DFT results

compound & symmetry & system & functional & remark & result & experimental value \\
\hline
In$_{2}$CuAu$_{3}$Sn$_{3}$ & P3m1, #156 & - & DFT-PBEsol & without LO-TO splitting & highest phonon wavenumber at q = 0 (without LO–TO splitting) 169 cm^-1 & - \\
TaSn$_{3}$Se$_{8}$ & P-3m1, #164 & - & r²SCAN+D3(BJ) & - & volume 25 Å³ per atom & - \\
stannite Cu$_{2}$ZnGeSe$_{4}$ & - & +1% biaxial strain in the (100) plane & CAM-B3LYP & - & computed minimum direct band gap 3.348 eV; elastic strain energy 1.177 meV/atom; mean in-plane stress (negative in compression) 0.839 GPa & unstrained Cu2ZnGeSe4 (I-4): band gap = 1.38 eV (powder, diffuse reflectance) \\
Au$_{2}$AgSn & P4/mmm, #123 & - & DFT-r2SCAN & - & DOS near E$_{F}$ (about ±0.2 eV) 0.269 states/eV per atom; mean Fermi velocity ⟨v$_{F}$⟩ 10.42 10⁵ m/s; shear modulus (VRH average) 21.64 GPa; Hill Young's modulus E$_{H}$ 60.63 GPa; elastic stiffness c11 109.4 GPa; elastic stiffness c12 94.79 GPa & - \\
Ta$_{11}$W & Cmmm, #65 & - & DFT-r2SCAN & - & DOS near E$_{F}$ (about ±0.4 eV) 1.168 states/eV per atom & - \\
PtIr4Al5 & P4/m & - & PET-OMat-S (machine-learned potential) & - & elastic stiffness c11 262.6 GPa; elastic stiffness c12 195.1 GPa; elastic stiffness c13 181.7 GPa; elastic stiffness c33 299.4 GPa; elastic stiffness c44 111.5 GPa & - \\
CaPbHgO2Cl2 & Cm & - & WC & - & volume 20 Å³ per atom & - \\
CdHg3Te4 & R3m & - & DFT-PBEsol & - & bulk modulus B$_{0}$ 42 GPa & - \\
V$_{4}$Mo$_{3}$Ir & P4/mmm, #123 & - & LAK & doubtful: it includes the strain energy of another functional's geometry & heat of formation -0.2 eV/atom & - \\
Fe6NO & R-3 & - & SevenNet-l3i5 (machine-learned potential) & - & volume 10 Å³ per atom & - \\
IrPt$_{2}$Al$_{4}$ & C2/m, #12 & - & PET-OMAD-S (machine-learned potential) & without LO-TO splitting & highest phonon wavenumber at q = 0 (without LO–TO splitting) 391 cm^-1 & - \\
Ti$_{2}$MoPt & P4/mmm, #123 & - & EAM (force field) & without LO-TO splitting & highest phonon wavenumber at q = 0 (without LO–TO splitting) 235 cm^-1 & - \\
HfPdNiAl & F-43m, #216 & - & RPA@r²SCAN & - & heat of formation -0.7 eV/atom & - \\
C5FeO5 & C2/c & at 1.5 GPa & DD-r²SCANH & - & computed band gap E$_{g}$ 6.5 eV & - \\
NbFe$_{2}$Ni$_{5}$ & I4/mmm, #139 & - & DFT-r2SCAN & - & heat of formation 0.0 eV/atom & - \\
PtNiAl$_{2}$ & I-4m2, #119 & - & SCAN & doubtful: it includes the strain energy of another functional's geometry & heat of formation -1.0 eV/atom & - \\
SrAlB2O6 & R-3 & - & MACE-MPA-0 (machine-learned potential) & - & volume 11 Å³ per atom & - \\
Cu$_{2}$HPTe$_{4}$ & P1, #1 & - & SevenNet-0 (machine-learned potential) & - & heat of formation 0.0 eV/atom & - \\
Ru$_{5}$Pt$_{2}$Si$_{2}$Ge$_{2}$ & P3m1, #156 & at 20 GPa & DFT-r2SCAN & - & relative volume change -8.593 % & - \\
Cu$_{3}$SbTe$_{4}$ & I-42m, #121 & +3% biaxial strain in the (001) plane, other dimensions held & DFT-r2SCAN & - & DOS near E$_{F}$ (about ±0.2 eV) 0.348 states/eV per atom; elastic strain energy 16.64 meV/atom; mean in-plane stress (negative in compression) 3.050 GPa & - \\
Mn3Fe3Ga2 & Pmmm & - & DFT-PBEsol & - & heat of formation -0.1 eV/atom & - \\
Ti5W4 & I4/mmm & - & PBEsol+DMFT & - & largest paramagnetic-state d-shell local moment at long times 0.200 μ_B; maximum equal-time d-shell moment 1.628 μ_B; quasiparticle mass enhancement factor m*/m$_{b}$ 1.128 & - \\
Pd$_{6}$Cu$_{2}$B & Fm-3m, #225 & +3% biaxial strain in the (001) plane, other dimensions held & DFT (LDA) & - & DOS near E$_{F}$ (about ±0.2 eV) 0.625 states/eV per atom & - \\
Mo$_{3}$Si$_{5}$C$_{8}$ & P3m1, #156 & - & mBEEF & - & volume 11 Å³ per atom & - \\